Computed values

We ran HSE06 hybrid DFT on tetragonal GdPt3Ge (space group #99) (fixed ScPt3Ge cell) and found that its c13 is 103.2 GPa, its c33 is 230.6 GPa, its c44 is 54.05 GPa, its maximum spin magnetic moment on a single atom is 7.069 μB, its Poisson's ratio from the Hill-averaged bulk and shear moduli is 0.310 and its speed of sound (longitudinal, polycrystalline) is 4.073 km/s.

We ran DFT (PBEsol) on BaAg2PbSSe3 (space group Cm) and found that its ΔE_f is -0.60 eV/atom.

When CdZn3S2Se2 (space group Pmm2) is calculated with rev-vdW-DF2, the calculated band gap is 1.04 eV.

We ran MACE-MPA-0 (machine-learned potential) on cubic TiRuPtZn (space group #216) and found that its Hill-averaged shear modulus G_H is 58.53 GPa, its VRH Young's modulus is 161.7 GPa, its highest zone-center phonon frequency of the computed cell is 277.5 cm^-1, its Poisson's ratio from the Hill-averaged bulk and shear moduli is 0.382, its speed of sound (longitudinal, polycrystalline) is 5.093 km/s and its transverse acoustic velocity v_T in polycrystalline form is 2.229 km/s.

We ran r2SCAN meta-GGA on Ca7As3O2 (space group I4/mmm) and found that its B_0 is 61 GPa.

We ran TASK on orthorhombic perovskite BaTiO3 (under +3.6% shear between [001] and [010]) and found that its calculated band gap is 2.98 eV. Measurements on unstrained BaTiO3 (tetragonal, P4mm) find a band gap of 3.3 eV.

When rhombohedral Ca2InSbO6 (space group #146) is calculated with DFT (PBEsol), the calculated smallest direct gap is 2.447 eV. When Ca2InSbO6 (P21/c) is measured, the band gap is 4.5 eV (powder, diffuse reflectance).

We ran rev-vdW-DF2 on monoclinic ZrTaSn2Te8 (space group #10) and found that its mean atomic volume is 31.1 A^3/atom.

When triclinic C20H20F6O4PS12 (space group #2) (3 GPa) is calculated with rVV10, the density of states N(E) averaged over approximately E_F ± 0.4 eV is 0.060 states/eV per atom.

We ran rVV10 on tetragonal CBrN (space group #129) (0.5 GPa) (remark: without LO-TO splitting) and found that its highest phonon wavenumber at q = 0 (without LO–TO splitting) is 2190 cm^-1. When CBrN (Pmmn) at ambient pressure is measured, the highest zone-centre phonon is 2190 cm⁻¹ (polycrystal, 78 K, Raman).

When cubic Ba2CdSeO6 (space group #225) is calculated with DFT (PBEsol), the B_0 is 128 GPa.

When hexagonal Mo3Co2Ni (space group #187) is calculated with HSE06 hybrid DFT (remark: doubtful), the lowest ω_opt(Γ) (< 0 if imaginary) is 18.21 cm^-1.